DFT results

Crystal	Space group	experimental value	Method	Remark	Result
VMoO5 (vanadyl molybdate)	P4/n, no. 85	-	BEEF-vdW	in its own antiferromagnetic order	net magnetic moment μ 0.00 μB/atom
CaB6 (calcium hexaboride)	Pm-3m, no. 221	volume 10.17 Å³/atom (diffraction)	PBEsol	-	average volume per atom 10.0 Å³ per atom
filled skutterudite PrRu4P12	-	-	optB88-vdW	4f moments left out	net magnetic moment μ 0.00 μB/atom
K2B4O7	P-1	K2B4O7 (phase not stated): formation enthalpy -796.9 kcal/mol, or -2.658 eV/atom (polycrystal, 298 K, solution calorimetry)	vdW-DF-cx	-	ΔE_f -2.47 eV per atom
B2 RuGa	-	a = 3.01 Å (CsCl type)	vdW-DF-cx	-	unit-cell parameter a 2.997 angstrom
zinc blende beryllium sulfide	F-43m, no. 216	-	r2SCANh	-	calculated E_g (direct) 6.88 eV
B2 PdAl	-	PdAl (phase not stated): formation enthalpy -0.846 eV/atom (298 K)	revTPSS	-	ΔE_f -0.88 eV per atom
zircon dysprosium vanadate	-	volume 13.34 Å³/atom (diffraction)	BEEF-vdW	-	average volume per atom 13.8 Å³ per atom
RbCuZrSe3	Cmcm	a = 3.895 Å (single crystal, 293 K, single-crystal X-ray diffraction, on the paper's own axes)	r2SCAN+rVV10	-	unit-cell parameter a 3.891 angstrom; b 15.067 angstrom; c 10.187 angstrom
MnSn2 (manganese distannide)	I4/mcm, no. 140	ordered moment 2.33 μB (tetragonal, for Mn, 4.2 K)	PBE	-	spin moment per Mn atom 2.68 Bohr magnetons
γ-CuTi-type ZrAg	-	volume 19.85 Å³/atom (diffraction)	PBE0	-	average volume per atom 20.1 Å³ per atom
Ti3GeC2	P6_3/mmc, no. 194	highest zone-centre phonon 664 cm⁻¹ (highest Raman-active mode, A1g, Raman spectroscopy)	PET-OMat, harmonic, on a structure that the potential relaxed and DFT didn't	without LO-TO splitting	ω_max(Γ) 648 cm⁻¹
B2 YAg	-	volume 23.52 Å³/atom (diffraction)	r²SCAN	-	average volume per atom 23.8 Å³ per atom
Na2IrO3	C2/m	-	B3LYP	without LO-TO splitting	ω_max(Γ) 571 cm⁻¹
Fe2As (diiron arsenide)	P4/nmm, no. 129	-	revPBE+D3	-	ΔE_f -0.15 eV per atom
cubic Laves phase ytterbium dialuminide	-	a = 7.884 Å (powder XRD)	r²SCAN	-	unit-cell parameter a 7.830 angstrom